α-BiLi (110) surface, slab thickness = 14.2 Å / DFT (LDA) / theoretical band gap 0.00 eV [experimental value: bulk BiLi (P4/mmm): band gap = 0 eV (a metal, no gap)]
ScBS$_{3}$ (100) surface in I-4m2, slab thickness = 5.1 Å / MACE-MPA-0 (machine-learned potential) / surface energy 0.79 J/m2
GaInN$_{2}$ (010) surface in Pmc2$_{1}$, slab thickness = 5.8 Å / PBE0@PBE / electron affinity 3.85 eV
orthorhombic ZnSb in Pbca, (010) surface, 3.8 Å film / DFT-PBEsol / ionization potential 4.64 eV
CdAs (010) surface in Pbca, slab thickness = 11.7 Å / PW91 / ionization potential 4.66 eV
TaTiSiGe in Pmmn / DFT-PBE / lattice constant a 3.617 Å / lattice constant b 4.654 Å / lattice constant c 7.572 Å / density 8.587 g/cm³ / mean distance to the nearest neighbour 2.579 Å / shortest distance between two atoms 2.540 Å
wurtzite InN in P63mc, (10-10) surface, 12.4 Å film / PET-OMat-S+D3(BJ) (machine-learned potential) / surface energy 1.50 J/m2
In$_{5}$BN$_{6}$ in Cm, neutral indium interstitial (In$_{i}$), 36-site supercell, all Δμ = 0 relative to the elemental phases / DFT-PBE / formation energy 3.66 eV
quartz-type germanium dioxide, gallium-for-germanium substitution (GaGe), dopant: Ga, 11.1% / hybrid DFT (HSE06) (remark: doubtful: the result may owe much to the strain of another method's geometry) / theoretical widest gap near the Fermi level 3.742 eV / theoretical gap between filled and empty levels 1.269 eV / largest spin moment on one atom 0.405 μB [experimental value: undoped GeO2 (hexagonal, quartz type, P3121): band gap = 6.6 eV]
gallium phosphate (100) surface in I-4, slab thickness = 7.4 Å / WC / electron affinity 5.34 eV
AlRe$_{2}$ in I4/mmm, titanium-for-rhenium substitution (TiRe), substituted fraction x = 1/18 / DFT (LDA) (remark: doubtful: it includes the strain energy of another functional's geometry) / substitution energy -0.07 eV
BiSb$_{3}$Se$_{3}$Te$_{3}$ (010) surface in Cm, slab thickness = 6.3 Å / PBE+D3(BJ) (remark: doubtful: it includes the strain energy of another functional's geometry) / surface energy 0.67 J/m2
HZO (010) surface in Pmmn, slab thickness = 5.3 Å / DFT (LDA) / electron affinity 2.44 eV
B$_{2}$AlP$_{2}$As in P3m1 / DFT-PBEsol / theoretical band gap 0.46 eV
ZnHgSeTe in R3m / DFT-PBE (remark: doubtful) / elastic constant C44 14.62 GPa / Poisson's ratio (Hill average) 0.335 / longitudinal speed of sound in a polycrystal 3.111 km/s / transverse speed of sound in a polycrystal 1.550 km/s / elastic Debye temperature 166.5 K
NbTaCN (11-20) surface in R3m, slab thickness = 9.5 Å / PET-OMat-S (machine-learned potential) / surface energy 2.47 J/m2